DFT results

Calculations on CdSe2Sn (No. 62) with DFT (r2SCAN) yield a volume of 28.7 Å³/atom.
Measurements on RhTe (P63/mmc) find a volume of 19.51 Å³/atom (diffraction). Calculations on RhTe (No. 14) (no spin) with r²SCAN+rVV10 yield a volume of 20.1 Å³/atom.
With DFT (r2SCAN), we obtain for hermannroseite (CaCuHO5P) a volume of 10.4 Å³/atom.
With DFT (r2SCAN), we obtain for Cu29Se16 (No. 2) a volume of 18.1 Å³/atom.
Calculations on FeGe6W2 (No. 71) with DFT (r2SCAN) yield a volume of 14.8 Å³/atom.
With DFT (PBEsol), we obtain for AlBMgO5Zn (No. 55) a volume of 9.1 Å³/atom.
With DFT (r2SCAN), we obtain for Ce4AlSi3O16 (P-4m2) a volume of 12.8 Å³/atom.
With DFT (r2SCAN), we obtain for P2S5Si4 (No. 132) a volume of 38.6 Å³/atom.
Calculations on Tl2Zr8N7 (P-3m1) with r²SCAN+rVV10 yield a volume of 14.0 Å³/atom.
With DFT (r2SCAN), we obtain for Hf6MnOs5 (No. 71) a volume of 16.8 Å³/atom.
With DFT (r2SCAN), we obtain for NbO4Sc (No. 12) a volume of 13.7 Å³/atom.
With r²SCAN+rVV10, we obtain for Be4PoSe3 (No. 25) a volume of 18.9 Å³/atom.
With DFT (r2SCAN), we obtain for Np3O8Th (No. 221) a volume of 13.7 Å³/atom.
Calculations on K2O4Ti (No. 20) with hybrid DFT (HSE06) yield a volume of 14.8 Å³/atom.
With r²SCAN+rVV10, we obtain for HgO2Pd (No. 14) a volume of 14.2 Å³/atom.
With DFT (r2SCAN), we obtain for IrNi2Pt2 (No. 194) a volume of 13.6 Å³/atom.
With r²SCAN+rVV10, we obtain for In3SSe3 (No. 164) a volume of 25.9 Å³/atom.
With r²SCAN+rVV10, we obtain for Ag2CdSnSe2S2 (Pc) a volume of 25.8 Å³/atom.
Calculations on As6CuGaMgSn3 (No. 111) with r²SCAN+rVV10 yield a volume of 25.4 Å³/atom.
Calculations on CuLuSe3Zn (No. 160) with DFT (r2SCAN) yield a volume of 22.5 Å³/atom.
Calculations on N16Ta3Zr13 (No. 221) with DFT (r2SCAN) yield a volume of 11.8 Å³/atom.
With DFT (r2SCAN), we obtain for SeTe2Tm2 (No. 166) a volume of 31.9 Å³/atom.
Calculations on CaBe5N4 (I-4) with DFT (r2SCAN) yield a volume of 7.7 Å³/atom.
With DFT (r2SCAN), we obtain for LiMgO6ScTe (No. 146) a volume of 10.9 Å³/atom.
As measured, Be2O7SiY2 (P-421m) has a volume of 10.50 Å³/atom (diffraction). With DFT (r2SCAN), we obtain for melilite-type Be2O7SiY2 a volume of 10.5 Å³/atom.
With r²SCAN+rVV10, we obtain for HfRaS3 (No. 62) a volume of 25.0 Å³/atom.
With DFT (r2SCAN), we obtain for CuSe2Y (No. 156) a volume of 23.1 Å³/atom.
Experimentally, CaGe2O5 (P1) has a volume of 11.28 Å³/atom (diffraction). Calculations on CaGe2O5 (Cmce) with DFT (r2SCAN) yield a volume of 10.9 Å³/atom.
With DFT (r2SCAN), we obtain for BaCe4O6 (Cmcm) a volume of 17.0 Å³/atom.
With r²SCAN+rVV10, we obtain for pyrochlore Pb2Ta2O7 (Fd-3m) a volume of 13.9 Å³/atom.
With DFT (r2SCAN), we obtain for Cr5Ga2S8 (No. 12) a volume of 18.9 Å³/atom.
With r²SCAN+rVV10, we obtain for Cs2CuP (No. 63) a volume of 31.8 Å³/atom.